| Formula | Space group | observed | Theory | Remark | Result |
|---|---|---|---|---|---|
| HfZr2TiSi6Se2(001) | Amm2, No. 38 | - | DFT (r2SCAN) | on the first side of (001), next to Se and Zr | barrier to splitting gaseous H2 in r2SCAN 2.1 eV; transition-state energy for splitting H2 in r2SCAN 2.10 eV; energy of H2's fragments side by side in r2SCAN 1.83 eV |
| CuAu7(SeO3)8 | P-1, No. 2 | - | hybrid DFT (HSE06) | - | theoretical band gap 1.75 eV |
| Ca2NiAu | Pmmn, No. 59 | - | DFT (r2SCAN) | - | magnetic moment 0.00 μB/atom |
| NiWO4 | I41md | NiWO4 (P2/c): ordered moment 2.25 μB (single crystal, for Ni, single-crystal neutron diffraction) | r2SCAN+U | the magnetic order is undecided | largest atomic moment 1.69 μB; magnetisation 0.36 T; lead of parallel spins over the best other order 0.0 meV per magnetic atom |